{"compound": "zircon-type yttrium vanadate", "method": "r²SCAN+rVV10", "bulk elastic modulus [GPa]": 144, "experiment": "bulk modulus 130 GPa (powder, high-pressure X-ray diffraction in nitrogen)"}
{"compound": "triclinic Mo1 N1 O7 Se1", "space_group": "P1, No. 1", "method": "r²SCAN+rVV10", "formation energy from the elements [eV atom⁻¹]": -1.1}
{"compound": "orthorhombic Cr5 F30 Hg1 Sc5", "space_group": "Amm2, No. 38", "method": "r²SCAN+U", "bulk elastic modulus [GPa]": 88}
{"compound": "ZnWS4", "space_group": "I-4", "method": "DD-r²SCANH with spin-orbit coupling", "offset of the lowest direct gap above the band gap computed with DD-r²SCANH [eV]": 0.46}